According to HSE06@PBE, sodium iodide (Fm-3m) ((110)-plane biaxial strain: +2.4%) has a theoretical band gap of 4.46 eV. In experiments on unstrained NaI (Fm-3m), the band gap is 5.9 eV (at an uncertain temperature).

At the HSE06@PBE level, GeO8SiZr2 (I-4) shows a theoretical band gap of 6.03 eV.